Calculated properties

formula  symmetry  system  lab value  functional  remark  result
CsCl-type CsI  -  (110) slab, slab thickness = 16.5 Å  CsI (Pm-3m): ionisation energy 6.4 eV (photoemission threshold)  revPBE+D3  -  valence band maximum below the vacuum level 4.81 eV
Sn2CdAu  -  slab model of the (10-10) surface, ~12 Å thick, indexed on the ordered crystal's axes, outermost Sn replaced by Ge  -  PW91  doubtful  density of electronic states g(E) within roughly 0.2 eV on either side of the Fermi level 0.374 states/eV per atom
trigonal MoTaCN  P3m1  -  -  PW91  -  density of electronic states g(E) within roughly 0.4 eV on either side of the Fermi level 0.347 states/eV per atom
PtS2  -  nanosheet, +2% in-plane biaxial strain  -  DFT (PBE)  -  E_vac − E_CBM 4.63 eV
trigonal MoTaS2Se2  P3m1  substitutional Te impurity at the Se site (next to 3 Mo), site fraction 1/8  -  PBE+D3(BJ)  -  unit-cell edge length a 3.301 Å; lattice constant c 12.37 Å; average distance from the impurity site to the 3 nearest atoms 2.707 Å; change in cell volume per atom 1.230 %
orthorhombic NiLaMg2  Cmcm  (001) slab, slab thickness = 16.5 Å  -  DFT (r2SCAN)  -  density of electronic states g(E) within roughly 0.2 eV on either side of the Fermi level 0.475 states/eV per atom
orthorhombic Zn4MgSeTe4  Imm2  -  -  DFT (PBE)  -  unit-cell edge length a 4.354 Å; unit-cell parameter b 4.356 Å; lattice constant c 30.80 Å; ρ_calc 4.975 g/cc; average nearest-neighbor distance ⟨d_NN⟩ 2.646 Å; closest atom–atom distance 2.551 Å
FeTaO4  Cmcm  -  -  DFT (PBE)  -  volume per atom 13.6 Å³ per atom
rhombohedral ordered FeTe0.5Se0.5  R-3m  (11-20) slab, slab thickness = 3.6 Å  -  DFT (PBEsol)  doubtful  average nearest-neighbor distance ⟨d_NN⟩ 2.266 Å; film thickness (nucleus to nucleus) 2.722 Å; closest atom–atom distance 2.223 Å
2H-SiC  P63mc  (10-10) surface, 16.1 Å film, hydrogen-capped  bulk SiC (cubic, F-43m): smallest direct gap 6.0 eV (300 K)  HSE06@PBE  -  computed direct gap E_g,dir 3.895 eV
triclinic TiLi5P3  P-1  neutral Li antisite on the Ti site, 36-atom supercell  -  MS2  doubtful: the moment doesn't fit the electron count, so bands are partly filled on this k-mesh  computed largest gap near E_F 0.988 eV; computed HOMO-LUMO gap 0.000 eV
monoclinic Mo2WGe6  C2/m  neutral W antisite on the Ge site (next to 5 Ge, 3 Mo and 2 W), 27-atom supercell  -  DFT (PBEsol)  -  mean outward NN displacement Δr around the defect -0.018 Å; max. displacement of host atoms 0.095 Å
orthorhombic Al2In2N3P  Pmm2  substitutional Ge impurity at the N site (site 1 of 3), 16.7% Ge doping  -  DFT (r2SCAN)  -  density of electronic states g(E) within roughly 0.4 eV on either side of the Fermi level 0.251 states/eV per atom
rhombohedral ZrHfCN  R3m  -  -  DFT (r2SCAN)  -  density of electronic states g(E) within roughly 0.4 eV on either side of the Fermi level 0.220 states/eV per atom
rhombohedral Pb2Cd3MgO8  R-3m  -  -  DFT-LDA  -  alloy formation enthalpy from the Fd-3m parent compounds Cd2PbO4 and Mg2PbO4 22.13 meV per atom
orthorhombic ordered Ge0.25Si0.75  Pmc21  substitutional Sb impurity at the Ge site, site fraction 1/8  -  DFT (r2SCAN)  -  unit-cell edge length a 3.873 Å; unit-cell parameter b 6.769 Å; lattice constant c 6.408 Å; average distance from the impurity site to the 4 nearest atoms 2.584 Å; change in cell volume per atom 1.563 %
rhombohedral CdSnSSe  R3m  nanosheet, 3-layer stack  -  DFT (r2SCAN)  doubtful  E_vac − E_CBM 4.34 eV
TiS2  P-3m1  -  -  DFT-LDA  -  average band velocity magnitude at E_F 3.563 10⁵ m/s
monoclinic Ga3Te2Se  Cm  nanosheet, 1L  Ga3Te2Se (alloy, C2/m): band gap 1.78 eV (nanostructure, room-temperature photoluminescence)  HSE06@PBE  -  computed VBM–CBM gap 2.07 eV
hexagonal ordered W0.5Mo0.5Se2  P-6m2  neutral Se vacancy (next to 3 W), 24-atom supercell  -  rVV10  -  mean outward NN displacement Δr around the defect -0.087 Å; max. displacement of host atoms 0.104 Å
Ge3SSeTe  Cm  (010) surface, 5.9 Å film  -  DFT-LDA  -  valence band maximum below the vacuum level 5.00 eV
BiNaS2  -  slab model of the (11-20) surface, ~8 Å thick ({110} of the parent cubic lattice), outermost Bi replaced by Y  -  hybrid DFT (HSE06)  -  computed VBM–CBM gap 3.47 eV
hexagonal ZrTa2N3  P-62m  (10-10) slab, slab thickness = 18.3 Å  -  DFT (r2SCAN)  -  electron work function 4.81 eV
TaWS4  C2/m  -  -  PBE+D3(BJ)  -  average layer spacing d_avg 5.985 Å